Simulation summary

optB88-vdW predicts that a neutral As monovacancy in skutterudite Os₄LaAs₁₂ (34-atom simulation cell) has a DOS near EF (about ±0.4 eV) of 0.222 states/eV per atom.
PW91 predicts that Zr₄C₃N [R3̄m] has a DOS near EF (about ±0.4 eV) of 0.175 states/eV per atom.
DFT-PBE gives a neutral C monovacancy in SiC [P6₃/mmc] (48-atom simulation cell) (remark: doubtful) a DOS near EF (about ±0.4 eV) of 0.052 states/eV per atom.
DFT-PBE predicts that Si₂GeC [P4̄m2] has a DOS near EF (about ±0.4 eV) of 0.199 states/eV per atom.
DFT-PBE gives a neutral Ti-on-Al antisite in Ti2CuAl [Pmmm] (32-atom cell) a DOS near EF (about ±0.4 eV) of 0.975 states/eV per atom.
AM05 gives MgAg2 [C2/m] a DOS near EF (about ±0.4 eV) of 0.300 states/eV per atom.
DFT-r2SCAN predicts that VTaN₂ [Amm2] has a DOS near EF (about ±0.4 eV) of 0.119 states/eV per atom.
DFT-PBE predicts that SnMnCu₂S₄ [Fmm2] has a DOS near EF (about ±0.4 eV) of 0.170 states/eV per atom, a spin polarization near the Fermi level of 13.29 % and a maximum atom-resolved spin moment of 3.935 μB. When SnMnCu2S4 (I-42m) is measured, the ordered moment is 4.28 μB (single crystal, for Mn, 2 K, single-crystal neutron diffraction).
DFT-PBEsol predicts that N substituting for C (site 5 of 5) in W2Si3C5 [P3m1] (20% N) has a DOS near EF (about ±0.4 eV) of 0.411 states/eV per atom.
rev-vdW-DF2 gives NbTa₅N₆ [Pm] a DOS near EF (about ±0.4 eV) of 0.113 states/eV per atom.
DFT-r2SCAN gives B-site C in V₅B₂Si [I4/mcm] (25% C doping) a DOS near EF (about ±0.4 eV) of 0.348 states/eV per atom.
DFT-PBEsol predicts that TaNbAl6 [P4/mmm] has a DOS near EF (about ±0.4 eV) of 0.162 states/eV per atom.